First-principles data

AgPtCuAl5 (P4mm), on the lattice of CoPtCuAl5 / OFR2 / density of states within about 0.2 eV of the Fermi energy 0.328 states/eV per atom
Nd2NiO4 (I4/mmm) / PBEsol+SOC / density of states within about 0.2 eV of the Fermi energy 1.605 states/eV per atom / max. atomic spin moment m_s 2.628 μ_B / maximum absolute local orbital moment 2.085 μ_B [observed: Nd2NiO4 (P42/ncm): ordered moment = 3.2 μB (for Nd, at 1.5 K, by neutron diffraction, on a polycrystal)]
corundum-type V2O3 (R-3c), +2.25% shear strain between [0001] and [11-20] / DFT-PBEsol / density of states within about 0.2 eV of the Fermi energy 0.314 states/eV per atom / degree of spin polarisation around E_F 23.15 % / max. atomic spin moment m_s 1.017 μ_B [observed: unstrained V2O3 (R-3c): ordered moment = 1.2 μB (for V)]
Sc3PtCu2 (P4/mmm) / DFT-PBEsol / density of states within about 0.2 eV of the Fermi energy 0.746 states/eV per atom / polycrystalline shear modulus in the Voigt-Reuss-Hill approximation 48.62 GPa / isotropic Young's modulus in the Voigt–Reuss–Hill (VRH) scheme 127.5 GPa / single-crystal elastic constant C11 170.0 GPa / single-crystal elastic constant C12 84.77 GPa / single-crystal elastic constant C13 86.52 GPa
Lu3ZrAs4 (Cmmm) / DFT-PBEsol / density of states within about 0.2 eV of the Fermi energy 0.242 states/eV per atom / polycrystalline shear modulus in the Voigt-Reuss-Hill approximation 65.69 GPa / isotropic Young's modulus in the Voigt–Reuss–Hill (VRH) scheme 160.9 GPa / Poisson's ratio (Voigt–Reuss–Hill average) 0.225 / speed of sound (longitudinal, polycrystalline) 4.552 km s⁻¹ / v_t (polycrystal) 2.713 km s⁻¹
Ti3Au2In (P4/mmm), at 8 GPa / DFT (r2SCAN) / density of states within about 0.2 eV of the Fermi energy 0.665 states/eV per atom / degree of spin polarisation around E_F 12.90 %
UMn2Sn2 (I4/mmm) / DFT-PBEsol (remark: not the ground state; doubtful: the average over energy may be far from the value at the Fermi level itself, and can even change the other way) / density of states within about 0.2 eV of the Fermi energy 1.828 states/eV per atom
AgCu2Sn4 (R-3m) / DFT (r2SCAN) / density of states within about 0.2 eV of the Fermi energy 0.383 states/eV per atom